Calculated properties

| Crystal | Space group | Case | Functional | Result | experiment |
|---|---|---|---|---|---|
| SrYLuF$_8$ | C2, no. 5 | - | HSE06 hybrid DFT | unit-cell parameter a 6.883 Å; unit-cell parameter b 10.23 Å; lattice parameter c 4.206 Å; theoretical density 5.757 g cm⁻³; avg. NN distance r$_{NN}$ 2.271 Å | - |
| TaMoCo5Ni | P4/mmm | - | r2SCAN meta-GGA | unit-cell parameter a 3.605 Å; lattice parameter c 7.115 Å; theoretical density 11.32 g cm⁻³; avg. NN distance r$_{NN}$ 2.518 Å | - |
| Sc$_4$Co$_2$Cu | R$\bar{3}$m, no. 166 | - | r2SCAN meta-GGA | unit-cell parameter a 4.438 Å; lattice parameter c 21.33 Å; theoretical density 4.946 g cm⁻³; avg. NN distance r$_{NN}$ 2.669 Å | - |
| C$_5$H$_5$NO$_3$ | Pnma, no. 62 | at p = 2 GPa | r2SCAN+D3(BJ) | unit-cell parameter a 7.108 Å; unit-cell parameter b 5.799 Å; lattice parameter c 11.73 Å; theoretical density 1.746 g cm⁻³; avg. NN distance r$_{NN}$ 1.164 Å; shortest C nearest-neighbour distance 1.080 Å | C5H5NO3 (Pnma): a = 7.254, b = 6.47, c = 12.273 Å (293 K, diffraction, on the paper's own axes) |